First-principles data

Lutetium incorporated on the niobium sublattice in NbS (niobium(II) sulfide) (P3m1) (1 in 18) was studied in TM, where its density of states N(E) averaged over approximately E$_F$ ± 0.4 eV equals 0.610 states/eV per atom.

The neutral calcium self-interstitial in Ca$_2$Pd$_4$PAs$_3$ (P$\bar{4}$m2) (40-atom cell) was studied in HSE12, where its density of states N(E) averaged over approximately E$_F$ ± 0.4 eV equals 0.269 states/eV per atom.

Pt$_7$Ni (Fm$\bar{3}$m) was studied in PBEsol, where its density of states N(E) averaged over approximately E$_F$ ± 0.4 eV equals 1.438 states/eV per atom, its spin polarization P close to the Fermi level equals -22.40 % and its largest local magnetic moment (spin contribution) equals 0.919 μ_B.

Hafnium incorporated on the tantalum sublattice in TaVMo$_6$ (P4/mmm) (1 in 4) was studied in r2SCAN+SOC, where its density of states N(E) averaged over approximately E$_F$ ± 0.4 eV equals 0.525 states/eV per atom.

When MnCoGe (P63/mmc) is measured, the ordered moment is 2.4 μB (hexagonal Ni2In-type, for Mn, NMR). hexagonal MnCoGe was studied in HSE06, where its density of states N(E) averaged over approximately E$_F$ ± 0.4 eV equals 0.317 states/eV per atom, its spin polarization P close to the Fermi level equals -23.57 % and its largest local magnetic moment (spin contribution) equals 3.972 μ_B.

A neutral gallium vacancy in Zr$_5$Ga$_2$Sb (Fmmm) (32-atom cell) was studied in r²SCAN, where its density of states N(E) averaged over approximately E$_F$ ± 0.4 eV equals 1.013 states/eV per atom.

ScCuSnSe$_2$Te (Cmcm) was studied in HSE06 (remark: doubtful: the average over energy may be far from the value at the Fermi level itself, and can even change the other way), where its density of states N(E) averaged over approximately E$_F$ ± 0.4 eV equals 0.027 states/eV per atom.

A neutral carbon interstitial in ZrCr$_6$P$_4$ (P$\bar{6}$m2) (33-atom cell) was studied in PBEsol, where its density of states N(E) averaged over approximately E$_F$ ± 0.4 eV equals 0.919 states/eV per atom, its spin polarization P close to the Fermi level equals 11.50 %, its total spin moment per cell equals 6.549 μ_B and its largest local magnetic moment (spin contribution) equals 0.701 μ_B.

Within r2SCAN+D3(BJ)-ATM+SOC, SnPt$_3$Se$_8$ (P$\bar{3}$m1) is found to have a density of states N(E) averaged over approximately E$_F$ ± 0.4 eV of 0.140 states/eV per atom.

Within r²SCAN, As substituting for Sn in SrIr2SnSb (P4/nmm) (25% As) is found to have a density of states N(E) averaged over approximately E$_F$ ± 0.4 eV of 0.527 states/eV per atom.

Within PBEsol, a neutral ruthenium vacancy (site 1 of 3) in Sc$_4$Ru$_3$Pd (P4/mmm) (32-atom cell) is found to have a density of states N(E) averaged over approximately E$_F$ ± 0.4 eV of 0.574 states/eV per atom.

Within HSE06, lanthanum on a lattice site in W (wolfram) (6.25% La) is found to have a density of states N(E) averaged over approximately E$_F$ ± 0.4 eV of 0.403 states/eV per atom.

Within r²SCAN, Zr$_2$TiCo$_3$Cu$_6$ (Fmmm) is found to have a density of states N(E) averaged over approximately E$_F$ ± 0.4 eV of 0.380 states/eV per atom, a Voigt–Reuss–Hill shear modulus of 53.26 GPa, a Young's modulus E in the Hill approximation of 144.6 GPa, a mixing enthalpy with respect to I4/mmm ZrCoCu$_2$ and I4/mmm TiCoCu$_2$ of 9.241 meV per atom, a VRH Poisson's ratio of 0.358 and a polycrystalline longitudinal elastic wave velocity v$_l$ of 5.340 km/s.

Within r2SCAN+rVV10, a neutral platinum vacancy in FePtCu (Imm2) (27-atom cell) is found to have a density of states N(E) averaged over approximately E$_F$ ± 0.4 eV of 0.495 states/eV per atom, a spin polarization P close to the Fermi level of -43.11 %, a total spin moment per cell of 31.38 μ_B and a largest local magnetic moment (spin contribution) of 3.303 μ_B.

Mg$_5$Sc$_3$ (Cmmm) was studied in LDA, where its density of states N(E) averaged over approximately E$_F$ ± 0.4 eV equals 0.922 states/eV per atom.

Rhenium incorporated on the molybdenum sublattice in MoPt$_3$ (P4/mmm) (1 in 9) was studied in OFR2, where its density of states N(E) averaged over approximately E$_F$ ± 0.4 eV equals 0.810 states/eV per atom.

Within PBEsol, molybdenum incorporated on the hafnium sublattice in HfTa$_2$N (P4/nmm) (1 in 8) is found to have a density of states N(E) averaged over approximately E$_F$ ± 0.4 eV of 0.702 states/eV per atom.

Th3P4-type Pa$_3$As$_4$ was studied in TM, where its density of states N(E) averaged over approximately E$_F$ ± 0.4 eV equals 1.612 states/eV per atom.

Within HISS, Y substituting for Ca (15-fold site) in Ca3Cu8Ga3 (P-1) (1 in 6) is found to have a density of states N(E) averaged over approximately E$_F$ ± 0.4 eV of 0.326 states/eV per atom.

A neutral barium vacancy (site 1 of 2) in Ba$_3$Fe$_2$InO$_9$ (P$\bar{3}$m1) (30-atom cell) was studied in PBEsol, where its density of states N(E) averaged over approximately E$_F$ ± 0.4 eV equals 0.283 states/eV per atom, its spin polarization P close to the Fermi level equals -23.74 %, its total spin moment per cell equals 13.51 μ_B and its largest local magnetic moment (spin contribution) equals 2.461 μ_B.

Within MS-PBEl, Nb$_4$Ru (R$\bar{3}$m) is found to have a density of states N(E) averaged over approximately E$_F$ ± 0.4 eV of 0.667 states/eV per atom.

Within OFR2, a neutral nitrogen interstitial in K$_2$HfTaO$_6$ (Fm$\bar{3}$m) (40-atom cell) is found to have a density of states N(E) averaged over approximately E$_F$ ± 0.4 eV of 0.228 states/eV per atom.

Within PBEsol, ordered AlP$_{0.5}$As$_{0.5}$ (P$\bar{1}$) is found to have a density of states N(E) averaged over approximately E$_F$ ± 0.4 eV of 0.210 states/eV per atom.

Within optB88-vdW, phosphorus incorporated on the selenium sublattice (site 2 of 3) in TaWSSe$_3$ (P$\bar{3}$m1) (1 in 18) is found to have a density of states N(E) averaged over approximately E$_F$ ± 0.4 eV of 0.339 states/eV per atom.

Within LDA, indium incorporated on the aluminum sublattice in UNi$_4$Al (F$\bar{4}$3m) (1 in 4) is found to have a density of states N(E) averaged over approximately E$_F$ ± 0.4 eV of 1.627 states/eV per atom.

Within AM05, cobalt incorporated on the gold sublattice in A15 Ta$_3$Au (1 in 8) is found to have a density of states N(E) averaged over approximately E$_F$ ± 0.4 eV of 1.103 states/eV per atom.

Ge$_6$C (R3m) was studied in optB88-vdW, where its density of states N(E) averaged over approximately E$_F$ ± 0.4 eV equals 0.093 states/eV per atom.

Within r²SCAN, silicon incorporated on the aluminum sublattice (next to 1 Ir, 1 Ni and 6 Rh) in IrRh$_2$Ni$_2$Al$_5$ (R3m) (20% Si) is found to have a density of states N(E) averaged over approximately E$_F$ ± 0.4 eV of 0.335 states/eV per atom.

Within vdW-DF-C09, Pt$_7$NiSi$_8$ (Pm) is found to have a density of states N(E) averaged over approximately E$_F$ ± 0.4 eV of 0.263 states/eV per atom.

Within r²SCAN, a neutral nickel vacancy (next to 12 Ni) in CoNi$_3$ (P$\bar{6}$m2) (36-atom cell) is found to have a density of states N(E) averaged over approximately E$_F$ ± 0.4 eV of 1.142 states/eV per atom, a spin polarization P close to the Fermi level of -73.21 % and a largest local magnetic moment (spin contribution) of 1.965 μ_B.

Within HSE06, arsenic incorporated on the tin sublattice in Ba$_5$In$_2$Sn (Fmmm) (1 in 4) is found to have a density of states N(E) averaged over approximately E$_F$ ± 0.4 eV of 0.831 states/eV per atom.

Within r²SCAN, Pd$_2$MnTe$_4$ (I4$_1$/amd) is found to have a density of states N(E) averaged over approximately E$_F$ ± 0.4 eV of 0.618 states/eV per atom, a spin polarization P close to the Fermi level of -14.06 % and a largest local magnetic moment (spin contribution) of 3.664 μ_B.